Computed values

crystal  symmetry  method  ΔH$_{f}$ [eV per atom]  experiment
Y2Ni12P7  P-6  r2SCAN+rVV10  -0.82  -
Cr$_{4}$AlB$_{5}$  No. 63  DFT-r2SCAN  -0.38  -
TiMo2As2S2  P63/mmc  DFT-r2SCAN  -0.75  -
K2Sr2Mg5TiSnSb6TeO30  P3  DFT-r2SCAN  -2.20  -
Ce$_{4}$PdO$_{9}$  No. 69  DFT-r2SCAN  -3.23  -
IrZn  No. 187  DFT-r2SCAN  -0.22  -
LaBN2  P-1  DFT-r2SCAN  -1.56  -
MgTe (magnesium telluride)  No. 205  r2SCAN+rVV10  -0.95  MgTe (P63mc): formation enthalpy = -208 kJ/mol (powder, tabulated experimental enthalpy)
Sc$_{4}$SnSe$_{3}$  No. 139  r2SCAN+rVV10  -1.56  -
TiTa(PO$_{4}$)$_{3}$  No. 148  DFT-r2SCAN  -2.76  -
titanium dioxide-II  -  r2SCAN+U  -3.30  TiO2 (phase not stated): formation enthalpy = -944.7 kJ/mol, or -3.264 eV/atom (298 K)
orthorhombic Ta2TcB2  Pnnm, #58  DFT-r2SCAN  -0.76  -